DFT results

With MACE-MPA-0 (machine-learned potential), we obtain for AgCu<sub>4</sub> (P4<sub>2</sub>/m) a volume of 13.3 Å³ per atom. With GGA-PBEsol, we obtain for TaNb<sub>2</sub>Co<sub>2</sub>Al<sub>7</sub> (Cm) (-1.5% strain applied along the [010] axis) a volume of 14.6 Å³ per atom. With SG4, we obtain for ZrTa3Si3Ge (Pm) a volume of 15.8 Å³ per atom. Calculations on Cs6H4ClF (C2/m) with r²SCAN yield a volume of 33.2 Å³ per atom. Calculations on CsRb3P2Br10 (Pmm2) with r2SCAN+D3(BJ) yield a volume of 35.4 Å³ per atom. Calculations on InGa<sub>2</sub>Al<sub>4</sub>N<sub>7</sub> (R3m) with GGA-PBEsol yield a volume of 11.4 Å³ per atom. With GGA-PBEsol, we obtain for In<sub>2</sub>SiO<sub>5</sub> (Pnma) a volume of 13.4 Å³ per atom. Calculations on 1T-niobium ditelluride with r2SCAN+D3(BJ) yield a volume of 26.9 Å³ per atom. As measured, NbTe2 (C2/m) has a volume of 26.20 Å³/atom (diffraction). With MACE-MPA-0 (machine-learned potential), we obtain for CuRuFeAl (F-43m) a volume of 13.1 Å³ per atom. With r2SCAN+SOC, we obtain for Au<sub>4</sub>Zn<sub>4</sub>Ge (I4/mmm) a volume of 16.0 Å³ per atom. With r²SCAN, we obtain for Sn2Hg6Se6TeS (Imm2) a volume of 24.7 Å³ per atom. Calculations on C4H7N3S2 (P21/c) with HSE06+D3 (remark: doubtful: the cells may differ in a second way, such as a distortion that only some of them made, so their differences needn't come from the stated change) yield a volume of 10.8 Å³ per atom.